First-principles data

PBE+D3 gives GaZn2AgO4 (space group P2/m, no. 10) (at 4 gigapascals) a cell volume per atom of 11 Å^3/atom.
LAK gives Pt (platinum) a cell volume per atom of 16 Å^3/atom. As measured, it has a volume of 15.08 Å³/atom (diffraction).
PET-MAD-S 1.6+D3(BJ) (machine-learned potential) gives AlGaScN3 (space group I4mm, no. 107) a cell volume per atom of 10 Å^3/atom.
PBEsol gives Sn2NiCu2Ag3 (space group Pmm2, no. 25) a cell volume per atom of 16 Å^3/atom.
PET-OMAD-S (machine-learned potential) predicts that rock salt sodium fluoride has a cell volume per atom of 13 Å^3/atom. In the lab, it shows a volume of 12.49 Å³/atom (341 K, diffraction).
MACE-MPA-0 (machine-learned potential) gives TiTaCo6 (space group P4/mmm) (+1.5% biaxial strain in the (100) plane) a cell volume per atom of 12 Å^3/atom.
rev-vdW-DF2 predicts that PdSeS (space group P21/c) (+0.5% biaxial strain in the (001) plane) has a cell volume per atom of 20 Å^3/atom.
r²SCAN predicts that TiTaN (space group P4/nmm, no. 129) ((100) in-plane biaxial strain of -1%) has a cell volume per atom of 12 Å^3/atom.
PBE+U predicts that V4Pt3O13 (space group R3m, no. 160) has a cell volume per atom of 14 Å^3/atom.
PBEsol predicts that AlBiTiScO6 (space group R3, no. 146) ((0001) in-plane biaxial strain of -0.8%) (remark: doubtful: the cells may differ in a second way, such as a distortion that only some of them made, so their differences needn't come from the stated change) has a cell volume per atom of 11 Å^3/atom.
PBEsol predicts that Al2YLaO6 (space group I-42m, no. 121) (+1.6% [100] uniaxial strain) has a cell volume per atom of 11 Å^3/atom.
PBEsol predicts that Ca3ZnO4 (space group Pm-3m) has a cell volume per atom of 13 Å^3/atom.
PBEsol gives InSc4N5 (space group R-3m, no. 166) a cell volume per atom of 11 Å^3/atom.
LDA predicts that CoW (space group Pm-3m, no. 221) has a cell volume per atom of 13 Å^3/atom.
PBEsol predicts that MnKAs (space group P4/nmm, no. 129) has a cell volume per atom of 23 Å^3/atom.
PBE gives NbZr2N3 (space group Immm, no. 71) ((001) in-plane biaxial strain of +1.2%) a cell volume per atom of 12 Å^3/atom.